According to PET-OMat-S (machine-learned potential), InZr (space group Pm$\bar{3}$m) has a V/N of 22.5 Å3/atom.
At the PBE+U level, Eu$_{4}$In$_{12}$Pd (space group Im$\bar{3}$m) shows an a of 9.705 Å.
According to r2SCAN+rVV10, GaIn$_{2}$N$_{3}$ (space group P3m1) has a calculated direct band gap of 0.207 eV.
At the LDA level, HfO$_{8}$Ti$_{2}$V (space group P2) (uniaxial strain ∥ [010]: +2%, transverse dimensions constant) shows a maximum atom-resolved spin moment of 0.803 μ_B, a total energy per atom referenced to zero strain of 4.203 meV atom⁻¹ and a uniaxial stress (tension positive) of 6.222 GPa.
According to LAK, Rb2HgF4 (space group I4/mmm) has an orientationally averaged effective hole mass (harmonic average) of 0.875 m_e.
According to PBE, MnFe2 (space group P-3m1) (-0.75% biaxial strain in the (10-10) plane) has a calculated energy gap of 0.00 eV.
According to optB88-vdW, CdO$_{4}$Sn$_{3}$ (space group P4mm) (remark: doubtful) has an effective mass of electrons of 1.15 m_e.
According to HSE06@PBE, Cd5HgS6 (space group P3m1) has a calculated direct band gap of 1.621 eV.
According to PET-MAD-S 1.6 (machine-learned potential), Li2InAlTe4 (space group I-4) (remark: without LO-TO splitting) has a top zone-centre optical mode of 325 cm-1.
According to PBE, NbRu$_{2}$Ta (space group P4/mmm) has an E$_{form}$ of -0.28 eV/atom.
According to rev-vdW-DF2, Sb2STe2 (space group Cm) has a V/N of 30.2 Å3/atom.
At the PBEsol level, Co$_{2}$HfSi$_{2}$ (space group I4/mmm) (+1.6% (001) biaxial strain) shows an a of 3.758 Å, a unit-cell parameter c of 9.427 Å, a mass density of 8.796 g/cm^3, an average nearest-neighbor distance of 2.364 Å, a smallest first-neighbour distance of hafnium of 2.897 Å and a first-shell Hf bond distance (max.) of 3.014 Å.
At the r2SCAN level, C40 CrSi$_{2}$ (space group P6$_{2}$22) shows a V/N of 11.6 Å3/atom. When CrSi2 (P6222) is measured, the volume is 12.02 Å³/atom (diffraction).
At the PET-OMat-S (machine-learned potential) level, MgSe$_{3}$Te$_{2}$Zn$_{4}$ (space group R3m) shows an E$_{form}$ of -0.70 eV/atom.
At the PET-OMat-S (machine-learned potential) level, InNi$_{4}$ (space group P$\bar{6}$m2) shows a polycrystalline shear modulus in the Voigt-Reuss-Hill approximation of 37.42 GPa, a Young's modulus (Voigt–Reuss–Hill average) of 103.3 GPa, an elastic constant C$_{11}$ of 165.3 GPa, an elastic constant C$_{12}$ of 122.3 GPa, an elastic constant C$_{13}$ of 125.1 GPa and an elastic constant C$_{33}$ of 249.9 GPa.
According to PBEsol, O$_{3}$SiZn (space group Ibam) (+1.5% (001) biaxial strain) has a V/N of 14.4 Å3/atom. In experiments on unstrained O3SiZn (C2/c), the volume is 11.05 Å³/atom (diffraction).
According to SevenNet-l3i5 (machine-learned potential), PbZnSSe (space group P4/mmm) (at 2 GPa) has a V/N of 22.9 Å3/atom.
According to PET-OMat-S (machine-learned potential), AlGa3O6 (space group R3) (+1.5% biaxial strain in the (0001) plane) has a total energy per atom referenced to zero strain of 5.923 meV atom⁻¹ and a mean biaxial stress (tension positive) of 6.381 GPa.
According to PBEsol, MoSn$_{2}$ (space group P6$_{2}$22) (+1.6% (0001) biaxial strain) has a V/N of 19.5 Å3/atom.
According to PBEsol, N$_{4}$NbTi$_{3}$ (space group Pm$\bar{3}$m) has a Poisson's ratio (Voigt–Reuss–Hill average) of 0.229, a polycrystalline P-wave velocity of 9.630 km/s, a transverse sound velocity v$_{t}$ of the polycrystalline aggregate of 5.710 km/s and a Debye characteristic temperature from elastic data of 884.7 K.
At the PBE+U level, NaMnO2 (space group P-1) shows a maximum atom-resolved spin moment of 3.570 μ_B. Experimentally, NaMnO2 (P-1) has an ordered moment of 2.92 μB (for Mn, neutron powder diffraction).
According to PBE, Cu2FeSnS4 (space group Fmm2) (-1.5% biaxial strain in the (001) plane) has a net magnetic moment μ of 0.00 μ_B/atom.
At the PET-OMAD-S (machine-learned potential) level, GaN$_{5}$Sc$_{4}$ (space group I4/mmm) shows an elastic constant C$_{44}$ of 162.1 GPa, a Poisson's ratio (Voigt–Reuss–Hill average) of 0.187, a polycrystalline P-wave velocity of 9.038 km/s, a transverse sound velocity v$_{t}$ of the polycrystalline aggregate of 5.609 km/s and a Debye characteristic temperature from elastic data of 831.6 K.
According to SCAN, KNaSe (space group F-43m) has a min. optical phonon freq. at Γ (imag. as negative) of 125.2 cm-1.
According to PBEsol, Ag$_{2}$InMg (space group Fm$\bar{3}$m) has an E$_{form}$ of -0.19 eV/atom.
According to PBE, Ce$_{2}$Sb (space group I4/mmm) has a mass density of 7.574 g/cm^3, an average nearest-neighbor distance of 3.209 Å, an a of 4.469 Å, a unit-cell parameter c of 17.65 Å and a d$_{avg}$ (Ce site to first-shell neighbours) of 3.235 Å. Experimentally, it has a = 4.538, c = 17.861 Å (293 K, diffraction).
According to PBEsol+D3(BJ), CdCl2 (space group R-3m) (+4.5% shear strain between [1-100] and [0001]) (remark: without LO-TO splitting) has a top zone-centre optical mode of 238 cm-1.
According to r2SCAN, MgZn4O5 (space group C2/m) has an a of 9.978 Å, a b of 3.012 Å, a unit-cell parameter c of 7.369 Å, a mass density of 6.304 g/cm^3, an average nearest-neighbor distance of 2.116 Å and a lattice parameter β (conventional cell) of 119.5 deg.
At the PBEsol level, MgSSeZn (space group P3m1) (at a pressure of 1.5 GPa) shows a V/N of 22.0 Å3/atom.
According to PET-OMat-S (machine-learned potential), NbS$_{4}$Ti (space group P2$_{1}$/c) has a Debye characteristic temperature from elastic data of 434.3 K.
According to PBE, BSnTi$_{2}$ (space group P6$_{3}$/mmc) has a D(E) averaged from about 0.2 eV below to about 0.2 eV above E$_{F}$ of 0.353 states/eV per atom.
According to PET-OMat-S (machine-learned potential), C$_{6}$Si$_{5}$Sn (space group P3m1) (-1% axial strain in the [0001] direction) has a total energy per atom referenced to zero strain of 1.695 meV atom⁻¹ and a uniaxial stress (tension positive) of -4.827 GPa.